DFT results

## FeSi-type RuSi(001) slab, t_film = 4.7 Å
PBEsol results
electron work function: 4.71 eV

## 1T-NbS₂, point defect Br_S, doped at 1 in 18, biaxially strained by +1% in the (0001) plane
r²SCAN+rVV10 results
density of states N(E) averaged over approximately E_F ± 0.4 eV: 0.372 states/eV per atom

## Ga2Al3As5 (P1), neutral Al-on-Ga antisite (site 1 of 2), 30-atom cell, from the pure elements
r2SCAN results
remark: doubtful: it includes the strain energy of another functional's geometry
formation energy: -0.36 eV

## thortveitite-type In₂Ge₂O₇(110) slab, t_film = 16.0 Å
optB86b-vdW results
calculated bandgap: 1.42 eV
measured: bulk In2Ge2O7 (C2/m): band gap = 4.43 eV

## Ni₂PdSb₄(001) slab (C2/m, monoclinic), t_film = 5.3 Å
PBE results
electron work function: 4.35 eV

## BN (P-6m2, hexagonal), neutral point defect V_N (site 2 of 2), B-rich case, periodic cell with 48 atoms
LDA results
remark: doubtful: it includes the strain energy of another functional's geometry
formation energy: 5.39 eV

## B₂PSb(11-20) slab (P3m1, trigonal), t_film = 6.9 Å
HSE03 results
calculated lowest direct band-gap energy E_dir: 1.356 eV

## InGaAlN₃(100) slab (P2₁, monoclinic), t_film = 9.8 Å
SevenNet-l3i5 (machine-learned potential) results
specific surface energy: 1.42 J m-2

## AuAg₅ (P-3m1, trigonal)
PBE results
remark: doubtful
density of states N(E) averaged over approximately E_F ± 0.4 eV: 0.252 states/eV per atom

## SnSi5C6 (P3m1), P substituting for C (site 2 of 6), 1 in 24
PBEsol results
lattice parameter along the a axis: 3.185 Å
length of lattice vector c: 15.67 Å
mean dopant–neighbour distance over the 4 closest atoms: 2.183 Å
change in average atomic volume: 2.318 %

## LiMgN (Pnma)
PBE results
remark: doubtful: it includes the strain energy of another functional's geometry
formation energy from the elements: -0.65 eV atom⁻¹

## FeNiP (P-62m), neutral Ni-on-P antisite (next to 6 Fe and 3 Ni), 27-atom cell
PBE results
density of states N(E) averaged over approximately E_F ± 0.4 eV: 0.774 states/eV per atom
spin polarization P close to the Fermi level: -49.17 %
total magnetic moment per cell: 15.01 Bohr magnetons
maximum atom-resolved spin moment: 2.210 Bohr magnetons

## SnGeCSi₅ (P1, triclinic), neutral point defect Ge_C, 32-atom cell, chemical potentials of the pure elements
PBEsol results
formation energy: -1.32 eV

## SnPbSSe, 2D sheet
LDA results
remark: doubtful: it includes the strain energy of another functional's geometry
E_mix (reference: Sn₂SSe and Pb₂SSe sheets of the same type): -0.186 meV/atom

## RuCoNiAl (F-43m, cubic), neutral point defect Al_Ni, 32-atom cell, chemical potentials of the pure elements
PBEsol results
formation energy: -1.90 eV

## CaIrS2O (Cmcm)
PBE results
formation energy from the elements: -1.09 eV atom⁻¹

## RbFeMo₂O₈ (P-3m1, trigonal)
LDA results
net magnetic moment μ: 0.08 μ_B/atom

## ordered Al₀.₂₅In₀.₇₅P (P-43m, cubic)
PBEsol results
calculated density: 4.279 g cm⁻³
avg. NN distance r_NN: 2.445 Å
lattice parameter along the a axis: 5.771 Å
average distance d_avg from Al to the 4 nearest atoms: 2.389 Å
average distance d_avg from In to the 4 nearest atoms: 2.538 Å

## ordered W₀.₅Mo₀.₅Ge₀.₅Si₁.₅(010) slab (Amm2, orthorhombic), t_film = 4.6 Å
vdW-DF-cx results
remark: doubtful: it includes the strain energy of another functional's geometry
specific surface energy: 2.40 J m-2

## PtNiGe₂(010) slab (Pmc2₁, orthorhombic), t_film = 11.9 Å
PBEsol results
avg. NN distance r_NN: 2.389 Å
slab thickness d between the centres of the outermost atoms: 10.48 Å
minimum interatomic distance: 2.357 Å

## ordered Mg₀.₅Zn₀.₅O (Pmn2₁, orthorhombic)
PBE results
mean atomic volume: 12.3 Å3/atom

## GeC₃Si₄O₁₆ (C2, monoclinic)
HSE06@PBE results
calculated bandgap: 7.18 eV

## TaMo₂ReS₈ (Pmm2, orthorhombic), neutral point defect Moᵢ, supercell size: 24 atoms
HSE06 results
calculated largest eigenvalue gap in the neighborhood of the Fermi level: 0.515 eV
calculated energy gap between occupied and unoccupied states: 0.000 eV
maximum atom-resolved spin moment: 0.000 Bohr magnetons

## LaYPd₅Zn₅ (P3m1, trigonal), neutral point defect V_Pd (next to 6 Pd and 2 Zn), supercell size: 36 atoms
PBEsol results
density of states N(E) averaged over approximately E_F ± 0.4 eV: 0.436 states/eV per atom

## NiAs-type VP
optB88-vdW results
mean atomic volume: 13.6 Å3/atom
measured: volume = 13.62 Å³/atom (diffraction)

## β-CuCl(11-20) slab, t_film = 7.7 Å
PBE results
ionization potential (IP): 5.10 eV

## Na₄ZrCO₆(100) slab (C2, monoclinic), t_film = 4.7 Å
PBE results
ionization potential (IP): 4.14 eV

## ordered In₀.₅Ga₀.₅Se (P-3m1, trigonal), 2D sheet, thickness of 3 layers
PBE+D3(BJ) results
remark: doubtful
E_vac − E_CBM: 4.47 eV

## B₃C₆P₂N (P1, triclinic)
PET-OMAD-S (machine-learned potential) results
formation energy from the elements: 0.14 eV atom⁻¹

## AlCu (P-6m2), (11-20) surface, 8.3 Å film
PET-OMAD-S (machine-learned potential) results
specific surface energy: 1.25 J m-2

## TiWSi₄(110) slab (F222, orthorhombic), t_film = 8.1 Å
PET-OMat-S (machine-learned potential) results
specific surface energy: 2.35 J m-2

## NbMoS4 (P-6m2), neutral S vacancy (next to 3 Nb), 24-atom cell
PBE+D3(BJ) results
average outward relaxation of the first-neighbor shell around the defect: 0.122 Å
displacement d_max of the most displaced host atom: 0.267 Å